Calculated properties

Within vdW-DF2, zircon-type TbVO4 is found to have an E_form of -3.39 eV/atom.
Experiment gives Rb2CuVS4 (Fddd) a = 5.448, b = 13.31, c = 23.431 Å (X-ray diffraction, on the paper's own axes). Rb2CuVS4 (#70) was studied in revPBE+D3, where its cell length a equals 5.388 Å, its lattice constant b equals 13.195 Å and its c-axis length equals 23.081 Å.
In experiments on IrO2 (P42/mnm), the cohesive energy is 4.6736 eV per atom (tetragonal, 0 K). IrO2 (#136) was studied in r²SCAN+rVV10, where its cohesion energy equals 5.42 eV/atom.
Within r²SCANh, RuO2 (P42/mnm) (remark: in its own antiferromagnetic order) is found to have a magnetic moment of 0.00 μB/atom.
Within QSGW with the vertex, inverse spinel MgIn2S4 (#74) (on the r2SCAN structure) is found to have a calculated smallest direct band-gap energy Eg,dir of 2.44 eV.
Experiment gives CuMnO2 (C2/m) a bulk modulus of 116 GPa (monoclinic distorted delafossite, powder, synchrotron XRD in diamond anvil cell). Within r²SCAN+D3, crednerite CuMnO2 is found to have a bulk modulus K of 134 GPa.
In the lab, In (I4/mmm) shows a C33 of 44.4 GPa (single crystal, 293 K), a C44 of 6.51 GPa (tetragonal, single crystal, 300 K, adiabatic) and a C66 of 12.07 GPa (tetragonal, single crystal, 300 K, adiabatic). Within LDA, In (I4/mmm) is found to have a second-order elastic constant C33 of 56.2 GPa, a second-order elastic constant C44 of 6.2 GPa and a second-order elastic constant C66 of 7.2 GPa.
In experiments on PbO2 (P42/mnm), a = 4.93, c = 3.37 Å (rutile). β-PbO2 (P42/mnm) was studied in revPBE, where its cell length a equals 5.138 Å and its c-axis length equals 3.446 Å.
When BN (F-43m) is measured, the bulk modulus is 400 GPa (zinc blende, Brillouin scattering). Within r²SCAN+D3, BN (#216) is found to have a bulk modulus K of 396 GPa.
Within PBE0, ordered GaSn0.5Ge0.5S3 (#43) is found to have an E_form of -0.57 eV/atom.
In the lab, LaBr3 (P63/m) shows an optical gap of 5.4 eV (10 K, synchrotron luminescence excitation spectra). hexagonal LaBr3 (#176) (on the r2SCAN+rVV10 structure) was studied in B3LYP, where its calculated Eg equals 5.04 eV.
As measured, AgGaTe2 (I-42d) has a = 6.288, c = 11.949 Å (chalcopyrite). Within r²SCAN-L, chalcopyrite AgGaTe2 is found to have a cell length a of 6.407 Å and a c-axis length of 12.134 Å.
As measured, CuSbS2 (chalcostibite, Pnma) has a highest zone-centre phonon of 335 cm⁻¹ (film, Raman). chalcostibite CuSbS2 was studied in SCAN (remark: without LO-TO splitting), where its ω_max(Γ) equals 334 cm-1.
Experiment gives FeSi (P213) a = 4.487 Å (FeSi type). epsilon-FeSi (#198) was studied in HSEsol, where its cell length a equals 4.452 Å.
InSb2S4Cl (#12) was studied in PBE, where its E_form equals -0.47 eV/atom.
In experiments on Tl4CdI6 (P4/mnc), a = 9.231, c = 9.595 Å (293 K, diffraction). Tl4CdI6 (P4/mnc) was studied in BEEF-vdW, where its cell length a equals 9.701 Å and its c-axis length equals 10.054 Å.
Within HSEsol, chalcopyrite AgAlS2 is found to have an E_form of -0.90 eV/atom.
Experiment gives Tl2SnS3 (C2/m) a band gap of 1.44 eV (monoclinic). Within QSGW with the vertex, Tl2SnS3 (#12) (on the r2SCAN+rVV10 structure) is found to have a calculated smallest direct band-gap energy Eg,dir of 2.11 eV.
Within RPBE, K3CdB5O10 (#14) (remark: it relaxed far from the starting structure) is found to have an E_form of -2.14 eV/atom.
In the lab, NiO (Fm-3m) shows a refractive index of 2.33 (298 K, in the visible) and a size of the birefringence of 0.003 (at 590 nm, thin layer, single antiferromagnetic domain below Néel temperature, optic axis [111], approximate). NiO (Fm-3m) (on the r2SCAN+U structure) was studied in r²SCAN+U with independent particles and r²SCAN+U's gap, at 589 nm, where its refractive index equals 2.43 and its birefringence δ equals 0.000130.
In the lab, LuAg2 (I4/mmm) shows a = 3.628, c = 9.113 Å (MoSi2 type). Within revPBE, LuAg2 (#139) is found to have a cell length a of 3.710 Å and a c-axis length of 9.272 Å.
Experimentally, Hg7InS6Cl5 (P-1) has a volume of 25.02 Å³/atom (293 K, diffraction). Hg7InS6Cl5 (P-1) was studied in HSE06, where its V/N equals 27.4 Å^3/atom.
When MgO (Fm-3m) is measured, the electronic permittivity is 2.95 (square of refractive index). rock-salt MgO (on the r2SCAN structure) was studied in r²SCAN with independent particles and r²SCAN's gap, where its optical permittivity ε_opt equals 2.96.
When Ta4AlC3 (P63/mmc) is measured, the shear modulus is 132 GPa (β, 413 MAX phase), the Young's modulus is 324 GPa (β, 413 MAX phase) and the Poisson's ratio is 0.23 (β). Ta4AlC3 (P63/mmc) was studied in BLYP, where its shear modulus of a randomly oriented polycrystal equals 130 GPa, its isotropic Young's modulus equals 325 GPa, its isotropic Poisson's ratio equals 0.251, its second-order elastic constant C11 equals 412 GPa, its second-order elastic constant C12 equals 120 GPa and its second-order elastic constant C13 equals 129 GPa.
In experiments on SrWO4 (I41/a), a = 5.4, c = 11.9 Å (tetragonal). scheelite SrWO4 (I41/a) was studied in B3LYP, where its cell length a equals 5.498 Å and its c-axis length equals 12.133 Å.
In experiments on Bi4Si3O12 (I-43d), the refractive index is 2.05 (eulytine, at 589 nm). Bi4Si3O12 (I-43d) was studied in r²SCANh (remark: of the electrons alone, at long wavelengths), where its refractive index equals 1.94 and its birefringence δ equals 0.000.
When TaN (hexagonal) is measured, the formation enthalpy is -251 kJ/mol (298 K). Within SCAN, cubic TaN is found to have an E_form of -0.90 eV/atom.
When Pb (Fm-3m) is measured, the volume is 30.33 Å³/atom (diffraction). Within PBEsol, face-centered cubic Pb is found to have a V/N of 30.1 Å^3/atom.
In the lab, NbFe2 (P63/mmc) shows a = 4.838, c = 7.889 Å (MgZn2 type (C14)). C14 Laves phase NbFe2 (P63/mmc) was studied in r²SCANh, where its cell length a equals 4.935 Å and its c-axis length equals 7.997 Å.
Measurements on KIn(TeO3)2 (Pnma) find a volume of 16.01 Å³/atom (298 K, diffraction). KIn(TeO3)2 (#62) was studied in AM05, where its V/N equals 16.8 Å^3/atom.
Experiment gives SnS2 (P-3m1) a cohesive energy of 3.49 eV per atom (heats of formation). 2H-SnS2 (P-3m1) (on the r2SCAN+rVV10 structure) was studied in RPA, where its cohesion energy equals 3.46 eV/atom.
When Er2S3 (P21/m) is measured, the volume is 22.95 Å³/atom (diffraction). δ-Er2S3 (#11) was studied in rev-vdW-DF2, where its V/N equals 22.8 Å^3/atom.